DFT results

formula & symmetry & case & theory & remark & ω_max(Γ) [cm^-1] & expt. \\
\hline
CdHgAsF & R3m & - & PET-MAD-S 1.6 (machine-learned potential) & without LO-TO splitting & 291 & - \\
rutile magnesium fluoride & - & -4.5% uniaxial strain along [100], other dimensions held & SevenNet-0 (machine-learned potential) & without LO-TO splitting & 505 & unstrained MgF2 (rutile, P42/mnm): highest zone-centre phonon 511.2 cm⁻¹ (single crystal, 300 K, Raman spectroscopy) \\
HfZr₂MoO₈ & Pmm2 & - & PET-OMat-S (machine-learned potential) & without LO-TO splitting & 646 & - \\
ordered Cd₀.₅Hg₀.₅Te & P3m1 & +2% biaxial strain in the (0001) plane & PET-OMat-S+D3(BJ) (machine-learned potential) & without LO-TO splitting & 140 & - \\
MgCdIn4S8 & F-43m & - & PET-OMAD-S (machine-learned potential) & without LO-TO splitting & 354 & - \\
ordered CoSi₀.₂₅Ge₀.₇₅ & Pm & - & PET-OMat-S (machine-learned potential) & without LO-TO splitting & 372 & - \\
AuO2 & Fd-3m & - & rVV10 & without LO-TO splitting & 447 & - \\
ordered W₀.₅Mo₀.₅Te₂ & P-6m2 & - & optB88-vdW & without LO-TO splitting & 270 & - \\
rock-salt lithium bromide & - & - & GGA-PBEsol & without LO-TO splitting & 181 & LiBr (Fm-3m): highest zone-centre phonon 170 cm⁻¹ (film, far-infrared transmission) \\
As₂Te₂Se & R3m & on the lattice of As2Te2S & SevenNet-l3i5+D3(BJ) (machine-learned potential) & without LO-TO splitting & 225 & - \\
ordered Mg₀.₅Hg₀.₅S & R3m & +3% biaxial strain in the (0001) plane, other dimensions held & PET-MAD-S 1.6 (machine-learned potential) & without LO-TO splitting & 309 & - \\
MoSi3C4 & Cm & - & MACE-MPA-0 (machine-learned potential) & without LO-TO splitting & 788 & - \\
rock-salt SiC & Fm-3m & +2% biaxial strain in the (001) plane & GGA-PBEsol & without LO-TO splitting & 523 & unstrained SiC (3C (zinc blende), F-43m): highest zone-centre phonon 797.5 cm⁻¹ (292 K, FTIR reflectance) \\
Ca₃Zn₂O₅ & R-3m & - & MACE-MPA-0 (machine-learned potential) & without LO-TO splitting & 528 & - \\
V₃S₄Se₂ & P-3m1 & - & rVV10 & without LO-TO splitting & 386 & - \\
InGaSSe & P-6m2 & - & MACE-MPA-0+D3(BJ) (machine-learned potential) & without LO-TO splitting & 302 & - \\